DFT results

Compound	Space group	Case	Theory	Volume [Å³/atom]	experiment
NaFeH3	P63/mmc	spins parallel	LDA	9	-
monoclinic Hf₃Zr₂Co₂	C2/m	-	PBEsol	18	-
tetragonal SrLi₂O₂	I4₁/amd	-	HSE06	14	-
rhombohedral TaNb₂WC₄	R3̄m	R3̄m-type order, 20% pairs of dissimilar atoms	MACE-MPA-0 (machine-learned potential)	11	-
tetragonal CdPd₅Zn₂	I4/mmm	-	MACE-MPA-0 (machine-learned potential)	16	-
Zn3GeS4	Pmm2	-	r2SCAN	21	-
tetragonal Ti₄FeAu₃	P4/mmm	+1.5% isotropic strain within the (110) plane	r2SCAN	16	-
orthorhombic K₄Li₂AlGaP₄	I222	P = 6 GPa	r2SCAN	20	-
monoclinic Cd₂Hg₂S₃Se	Pm	-	Stillinger-Weber (force field)	26	-
orthorhombic Au₄In₃Sb	Cmmm	-	r2SCAN	23	-
trigonal In₃Ga₃N₂As₄	P3m1	-	LDA	20	-
orthorhombic Fe₂CoPt₃	Cmmm	-	PET-OMat-S (machine-learned potential)	14	-
InBAs2	Cm	-	PET-OMAD-S (machine-learned potential)	20	-
trigonal Nb₄Mo₃Ni₂	P3̄m1	under uniaxial strain of -0.75% in the [11̄00] direction	HISS	15	-
Hf4AlCN4	I4mm	-	PBEsol	11	-
rhombohedral Y₂MnZrS₆	R3	-1.6% isotropic strain within the (101̄0) plane	HSE06	23	-
BaScB2O6	R-3	-1% uniaxial strain along [1-100]	PBEsol	13	-
Ca3Ni2O5	Cmmm	-	PBEsol	11	-
C4O2S4	P21/c	-	HSE06+D3	18	volume = 17.27 Å³/atom (293 K, diffraction)
LiIrSe2	P-3m1	at 4 GPa	SCAN+rVV10	17	-
trigonal Sb₂AlPAs₂	P3m1	P = 3 GPa	r2SCAN	27	-
monoclinic CaPdGa	P2₁/c	-	HISS	21	-
rhombohedral W₄Mo₃	R3̄m	-2.4% isotropic strain within the (0001) plane	PBEsol	15	-
monoclinic InSbTe₂	C2/m	-	r2SCAN	38	-
tetragonal GeS₂	I4̄2d	under uniaxial strain of +3% in the [001] direction	PET-OMat-S (machine-learned potential)	26	unstrained GeS2 (I-42d): volume = 22.88 Å³/atom (diffraction)
InAl5P2As4	P3m1	-	LDA	22	-
CdMg7S6Se2	P3m1	-	HSE06	24	-
orthorhombic GeHfO₄	Amm2	-	PBEsol	24	GeHfO4 (I41/a): volume = 10.34 Å³/atom (diffraction)
anti-Ruddlesden-Popper Sr₄Sb₂O	I4/mmm	-	PBEsol	30	-
triclinic C₃₄H₄₂N₆NiS₄	P1̄	P = 2 GPa	r2SCAN+D3(BJ)	9	C34H42N6NiS4 (P-1) at ambient pressure: volume = 10.96 Å³/atom (296 K, diffraction)
cubic Sc₂RuPd	Fm3̄m	-	PBEsol	16	-
tetragonal RhNiCu₃Al₅	P4mm	-	BEEF-vdW	13	-